Computed values

Q: What does HSEsol give for a substitutional silicon impurity at the phosphorus site (Si_P) in Na3Sr3P2Sb in No. 157 (1 of 6 replaced)?
A: The calculated widest gap in the density of states around EF is 0.652 eV, the total spin magnetic moment of the cell is 1 Bohr magnetons and the largest atomic spin magnetic moment is 0.172 Bohr magnetons.

Task: estimate the vdW-DF-C09 result for Ta substituting for Ti in MgTiIrGa in F-43m (1 in 16).
Answer: calculated widest gap in the density of states around EF 1.032 eV and calculated gap between the highest occupied and lowest unoccupied levels 0.000 eV

Q: What does GW (G0W0 from r²SCAN) give for a substitutional aluminum impurity at the gallium site (Al_Ga) in NaCl-type GaN (12.5% Al doping)?
A: The calculated widest gap in the density of states around EF is 2.048 eV and the calculated gap between the highest occupied and lowest unoccupied levels is 2.048 eV.
As measured, undoped GaN (wurtzite, P63mc) has a band gap of 3.4 eV (at Γ).

Q: What does HSE give for the neutral sodium vacancy (V_Na) in tetragonal NaAlH4 (supercell size: 60 atoms)?
A: The calculated widest gap in the density of states around EF is 5.503 eV, the calculated gap between the highest occupied and lowest unoccupied levels is 0.000 eV, the total spin magnetic moment of the cell is 1 Bohr magnetons and the largest atomic spin magnetic moment is 0.040 Bohr magnetons.

Task: estimate the DD-RSH-CAM result for a substitutional yttrium impurity at the zirconium site (Y_Zr) in ZrS3 in No. 11 (1 of 8 replaced).
Answer: calculated widest gap in the density of states around EF 1.648 eV, total spin magnetic moment of the cell 1 Bohr magnetons and largest atomic spin magnetic moment 0.080 Bohr magnetons
In experiments on undoped ZrS3 (P21/m), the band gap is 2.0 eV (roughly, at an unstated temperature).

Q: What does HSE give for a neutral Cu vacancy in CuBi3O6 in P2/m (40-atom cell)?
A: The calculated widest gap in the density of states around EF is 1.026 eV and the calculated gap between the highest occupied and lowest unoccupied levels is 0.000 eV.

Q: What does HSE give for the neutral yttrium vacancy (V_Y) in Y2SSeH2 in No. 164 (supercell size: 24 atoms) (remark: doubtful: the moment doesn't fit the electron count, so bands are partly filled on this k-mesh)?
A: The calculated widest gap in the density of states around EF is 1.130 eV, the calculated gap between the highest occupied and lowest unoccupied levels is 0.000 eV, the total spin magnetic moment of the cell is 2.5 Bohr magnetons and the largest atomic spin magnetic moment is 0.412 Bohr magnetons.

Task: estimate the HSE result for a neutral fluorine self-interstitial (F_i) in Fr2NiF6 in No. 225 (supercell size: 36 atoms) (remark: doubtful).
Answer: calculated widest gap in the density of states around EF 2.220 eV

Q: What does HISS give for neutral interstitial hydrogen (H_i) in MgGeP2O8 in No. 12 (supercell size: 48 atoms) (remark: doubtful)?
A: The calculated widest gap in the density of states around EF is 5.478 eV, the total spin magnetic moment of the cell is 1 Bohr magnetons and the largest atomic spin magnetic moment is 0.146 Bohr magnetons.

Task: estimate the HSE result for Cl substituting for S in FrAg3S2 in P-3m1 (1 in 12).
Answer: calculated widest gap in the density of states around EF 1.122 eV, calculated gap between the highest occupied and lowest unoccupied levels 0.954 eV, total spin magnetic moment of the cell 1 Bohr magnetons and largest atomic spin magnetic moment 0.143 Bohr magnetons

Q: What does DSH give for BeAl2Te4 in No. 82?
A: The calculated widest gap in the density of states around EF is 2.758 eV and the calculated gap between the highest occupied and lowest unoccupied levels is 2.758 eV.

Q: What does optPBE-vdW give for a neutral Zn vacancy (next to 4 Se) in CdZn3Se2Te2 in Pmm2 (32-atom cell)?
A: The calculated widest gap in the density of states around EF is 0.975 eV and the calculated gap between the highest occupied and lowest unoccupied levels is 0.000 eV.

Task: estimate the revPBE0 result for a neutral hafnium-on-tin antisite (Hf_Sn) (site 1 of 3) in HfSn3S4Se4 in No. 156 (supercell size: 36 atoms).
Answer: calculated widest gap in the density of states around EF 1.982 eV and calculated gap between the highest occupied and lowest unoccupied levels 1.982 eV

Task: estimate the DFT-LDA result for LiYF4 in No. 88.
Answer: calculated widest gap in the density of states around EF 7.730 eV and calculated gap between the highest occupied and lowest unoccupied levels 7.730 eV
Measurements on it find an optical gap of 10.7 eV (single crystal, reflection spectra).

Task: estimate the HSE06+D3(BJ) result for a substitutional bromine impurity at the sulfur site (Br_S) in WSSe in No. 187 (1 of 8 replaced).
Answer: calculated widest gap in the density of states around EF 0.770 eV and calculated gap between the highest occupied and lowest unoccupied levels 0.000 eV
When WSSe (P3m1) is measured, the optical gap is 1.9 eV (film, 1 layer, 0 K, photoluminescence).

Task: estimate the HSE06+D3(BJ) result for Se substituting for S (next to 2 Ti and 1 Zr) in ZrTiS4 in C2/m (1 in 24).
Answer: calculated widest gap in the density of states around EF 1.057 eV and calculated gap between the highest occupied and lowest unoccupied levels 1.057 eV

Q: What does GGA-PBEsol give for a neutral hydrogen self-interstitial (H_i) in laurionite-type BaHOCl (supercell size: 32 atoms)?
A: The calculated widest gap in the density of states around EF is 4.572 eV and the calculated gap between the highest occupied and lowest unoccupied levels is 0.075 eV.

Q: What does GGA-PBEsol give for In substituting for Ga in Sc2GaAl2N5 in R-3m (1 in 4)?
A: The calculated widest gap in the density of states around EF is 1.221 eV and the calculated gap between the highest occupied and lowest unoccupied levels is 1.221 eV.

Task: estimate the HSE result for a substitutional oxygen impurity at the fluorine site (O_F) in K5H4F in No. 71 (1 of 5 replaced).
Answer: calculated widest gap in the density of states around EF 2.673 eV, calculated gap between the highest occupied and lowest unoccupied levels 2.020 eV, total spin magnetic moment of the cell 1 Bohr magnetons and largest atomic spin magnetic moment 0.949 Bohr magnetons

Task: estimate the HSE result for Lu substituting for Mo in MoO3-II in P21/m (1 in 8).
Answer: calculated widest gap in the density of states around EF 2.280 eV, calculated gap between the highest occupied and lowest unoccupied levels 2.280 eV, total spin magnetic moment of the cell 3 Bohr magnetons and largest atomic spin magnetic moment 1.562 Bohr magnetons
Measurements on undoped MoO3 (Pnma) find a band gap of 2.8 eV (powder, diffuse reflectance).

Q: What does r²SCANh give for Sc2In2AlN5 in No. 166?
A: The calculated widest gap in the density of states around EF is 2.542 eV and the calculated gap between the highest occupied and lowest unoccupied levels is 2.542 eV.

Q: What does HSE give for a substitutional mercury impurity at the cadmium site (Hg_Cd) (site 5 of 6) in Cd2SSe in No. 25 (1 of 16 replaced)?
A: The calculated widest gap in the density of states around EF is 1.538 eV and the calculated gap between the highest occupied and lowest unoccupied levels is 1.538 eV.

Task: estimate the HSE result for Al3BNP3 in No. 8.
Answer: calculated widest gap in the density of states around EF 0.929 eV and calculated gap between the highest occupied and lowest unoccupied levels 0.929 eV

Q: What does HSE give for a neutral iodine-on-lead antisite (I_Pb) in CsPbI3 in No. 63 (supercell size: 30 atoms) (remark: doubtful: a missing or small moment may come from starting with too little spin, or none)?
A: The calculated widest gap in the density of states around EF is 1.580 eV and the calculated gap between the highest occupied and lowest unoccupied levels is 0.000 eV.